Within rSCAN, GaTa [Cmmm, orthorhombic] (under uniaxial strain of -1.5% in the [010] direction) is found to have a mean density of states in a window of roughly ±0.2 eV centred on E<sub>F</sub> of 0.338 states/eV per atom, a Fermi-surface average of v<sub>F</sub> of 6.204 10⁵ m/s, a ΔE vs. the undeformed cell of 1.884 meV atom⁻¹ and a uniaxial stress (tension positive) of -2.209 GPa.

ordered WS<sub>1.5</sub>Te<sub>0.5</sub> [Imm2, orthorhombic] (+1.2% (010) biaxial strain) was studied in MACE-MPA-0+D3(BJ) (machine-learned potential), where its ΔE vs. the undeformed cell equals 3.827 meV atom⁻¹ and its half-trace of the in-plane stress tensor (compression negative) equals 2.577 GPa.

Within GGA-PBE, KSbSe<sub>2</sub> [P2/c, monoclinic] (-4.5% (100) biaxial strain, out-of-plane dimension fixed) is found to have a lowest zone-centre optic mode frequency (negative when imaginary) of 22.01 1/cm.

Within r2SCAN meta-GGA, 2H-aluminum phosphide (-3.6% (11-20) biaxial strain) (remark: doubtful) is found to have a harmonic average of the effective mass of holes over crystal directions of 0.592 m_e.

CdZnSSe [P3m1] (-1% biaxial strain in the (0001) plane) was studied in CHGNet 0.3.0 (machine-learned potential), where its ΔE vs. the undeformed cell equals 1.331 meV atom⁻¹ and its half-trace of the in-plane stress tensor (compression negative) equals -0.757 GPa.

Within PW91, B2 TiNi [Pm-3m] is found to have a mean density of states in a window of roughly ±0.2 eV centred on E<sub>F</sub> of 1.389 states/eV per atom and a Fermi-surface average of v<sub>F</sub> of 3.389 10⁵ m/s.

LaPbAlNbO<sub>6</sub> [F-43m, cubic] (+1% (111) biaxial strain) was studied in vdW-DF-cx, where its theoretical band gap equals 0.0 eV.

Mo2SSe2Te [P3m1] (+1.5% biaxial strain in the (0001) plane) was studied in MS2, where its theoretical band gap equals 0.3 eV.

YScO<sub>3</sub> (yttrium scandate) [P3m1, trigonal] was studied in r2SCAN meta-GGA (remark: doubtful: it includes the strain energy of another functional's geometry), where its formation energy per atom equals -3.8 eV per atom.

Within GGA-PBEsol, InGa<sub>3</sub>P<sub>2</sub>As<sub>2</sub> [Pmm2, orthorhombic] (+1% (001) biaxial strain, out-of-plane dimension fixed) is found to have a harmonic average of the effective mass of holes over crystal directions of 0.093 m_e, a ΔE vs. the undeformed cell of 2.048 meV atom⁻¹ and a half-trace of the in-plane stress tensor (compression negative) of 1.556 GPa.

Within revPBE, a 2D sheet of GeSe (germanium selenide) (fixed GeS cell) is found to have an average electron effective mass of 0.20 m_e.

BaSrZr<sub>2</sub>O<sub>6</sub> [Amm2, orthorhombic] was studied in DFT-LDA, where its average electron effective mass equals 0.51 m_e.

A sheet of WSeTe was studied in HSE06@PBE, where its IP equals 4.9 eV.

Within GGA-PBEsol, MgZnSnSe<sub>4</sub> [I-4, tetragonal] (sheared by +1.5% between the [001] and [100] axes) is found to have an average distance from each atom to its closest neighbor of 2.483 Å, a shortest Sn–neighbor distance in the first coordination shell of 2.553 Å and a maximum first-shell Sn–neighbour separation r<sub>max</sub> of 2.558 Å.

SnSi3O8 [Fmm2] (at 3 GPa) was studied in DFT-LDA, where its average electron effective mass equals 0.92 m_e.

Cs2AgTaS4 [Fddd] (+3% uniaxial strain along [001]) was studied in GGA-PBEsol, where its volume per atom equals 32 A^3/atom. As measured, unstrained Cs2AgTaS4 (Fddd) has a volume of 32.40 Å³/atom (diffraction).

Within rev-vdW-DF2, FeSe (iron selenide) [P4/nmm, tetragonal] (-1.5% (001) biaxial strain) (remark: doubtful) is found to have a theoretical band gap of 0.0 eV.

Within GGA-PBEsol, InSbPAs [Pmm2] (on the lattice of InGaPAs) (remark: doubtful) is found to have a Fermi-surface average of v<sub>F</sub> of 5.640 10⁵ m/s.

InBr [Pm-3m] was studied in DFT-LDA, where its volume per atom equals 28 A^3/atom. When InBr (Cmcm) is measured, the volume is 32.67 Å³/atom (diffraction).

ordered W<sub>0.875</sub>Mo<sub>0.125</sub> [P-4m2, tetragonal] (under uniaxial strain of +2% in the [110] direction) was studied in GGA-PBEsol, where its ΔE vs. the undeformed cell equals 6.135 meV atom⁻¹ and its uniaxial stress (tension positive) equals 5.994 GPa.

Within HSE06 hybrid DFT, Sc2Ti2Se7 [C2/m] is found to have a theoretical minimum direct band gap of 0.929 eV.

NbTi<sub>3</sub>Si<sub>2</sub>Ge<sub>2</sub> [Pmmm, orthorhombic] (under uniaxial strain of +2.25% in the [010] direction) was studied in PET-OMat-S (machine-learned potential), where its ΔE vs. the undeformed cell equals 2.751 meV atom⁻¹ and its uniaxial stress (tension positive) equals 2.550 GPa.

ordered AlP<sub>0.5</sub>As<sub>0.5</sub> [R3m, rhombohedral] (-0.5% (0001) biaxial strain) was studied in GGA-PBEsol, where its ΔE vs. the undeformed cell equals 0.619 meV atom⁻¹ and its half-trace of the in-plane stress tensor (compression negative) equals -0.875 GPa.

Within GGA-PBE, GaAlSb2 [P3m1] is found to have a single-crystal elastic constant C44 of 22.27 GPa, a Voigt-Reuss-Hill Poisson ratio ν<sub>VRH</sub> of 0.249, a Vickers hardness (empirical model) of 4.276 GPa, a longitudinal wave speed c<sub>L</sub> in a polycrystal of 4.267 km/s, a S-wave velocity of the polycrystalline material of 2.468 km/s and a Debye temperature derived from elastic moduli of 261.4 K. As measured, Al0.5Ga0.5Sb (alloy, F-43m) has a Knoop hardness of 335 kgf/mm² (polycrystal).

Within HSEsol, Cs4HFBr2 [Cmmm] ((010) biaxial strain, ε = -3.6%) is found to have a theoretical band gap of 4.2 eV.

Within r2SCAN meta-GGA, GeSi5 [Pmma] (at 3 GPa) is found to have a theoretical band gap of 0.7 eV.

Within MACE-MPA-0 (machine-learned potential), Na4SiCO6 [C2] is found to have a volume per atom of 13 A^3/atom.

CaAl<sub>2</sub> [I4/mmm, tetragonal] (fixed CaMg<sub>2</sub> cell) was studied in GGA-PBEsol, where its average distance from each atom to its closest neighbor equals 3.118 Å and its mean Al-site bond distance (CN = 13) equals 3.406 Å.

Within GGA-PBE, CdZnTe2 [R3m] is found to have a volume per atom of 33 A^3/atom.

ordered HgS<sub>0.8</sub>Se<sub>0.2</sub> [Imm2, orthorhombic] was studied in GGA-PBEsol (remark: doubtful: two programs disagree under PBEsol), where its formation energy per atom equals -0.2 eV per atom.

VBO<sub>3</sub> (vanadium borate) [R-3c, rhombohedral] (fixed AlBO<sub>3</sub> cell) was studied in HSE06 hybrid DFT, where its largest local magnetic moment (spin contribution) equals 1.535 μ_B.

ScMn<sub>6</sub>Sn<sub>6</sub> [P6/mmm, hexagonal] (AFM, alternating (10-11) planes) was studied in LDA (VWN), where its magnetization M equals 0.0 μ_B/atom.